{"compound": "Mo0.75W0.25Se2/ZrSSe vdW heterojunction", "method": "HSE06 with r2SCAN's spin-orbit shift", "theoretical band gap of ZrSSe [eV]": 1.38, "theoretical band gap of Mo0.75W0.25Se2 [eV]": 1.78}
{"compound": "Re(0001) grown on As2Se3(010)", "method": "r2SCAN+rVV10", "minimum distance across the interface d_min [Å]": 2.43, "interface dipole [eV]": 0.183}
{"compound": "InN", "space_group": "F-43m", "experiment": "InN (P63mc): volume = 15.39 Å³/atom (diffraction)", "method": "DFT-r2SCAN", "atomic volume [Å³ per atom]": 16}
{"compound": "ScZrN2", "space_group": "R-3m, No. 166", "method": "DFT-r2SCAN", "bulk modulus [GPa]": 237}